First-principles data

Compound; Space group; Method; Remark; Result; experimental value
chalcopyrite CuGaSe2; I-42d, tetragonal; r2SCAN; -; "C33 96.8 GPa; C44 44.1 GPa; C66 44.5 GPa"; -
HoPt3; Pm-3m, cubic; optB86b-vdW; -; E_form -1.08 eV per atom; -
wulfenite (MoO4Pb); -; revPBE+D3; D3 may have made this false; NAC-corrected ω_max at Γ 871 1/cm; -
FeTe2O5Br; P21/c; RPBE; it relaxed far from the starting structure; volume 26.7 A^3/atom; volume = 16.67 Å³/atom (291 K, diffraction)
B3HLiNaO8Si; P21/c, monoclinic; r²SCANh; -; "C33 133 GPa; C44 34.2 GPa; C66 30.3 GPa"; -
CsCl-type AlRu; -; vdW-DF-cx; -; E_form -0.62 eV per atom; formation enthalpy = -120 kJ/mol
O11Pb2Se2V2; P-1, triclinic; PBE+D3; -; E_form -1.58 eV per atom; -
AgCs2S4V; Fddd, orthorhombic; BEEF-vdW; -; calculated bandgap energy 1.40 eV; -